DFT results

In experiments on SrSnO3 (Pnma), the volume is 13.13 Å³/atom (diffraction). When orthorhombic SrSnO<sub>3</sub> (space group Pnma, No. 62) is calculated with rigid-ion Morse (force field), the mean atomic volume is 13 A^3/atom.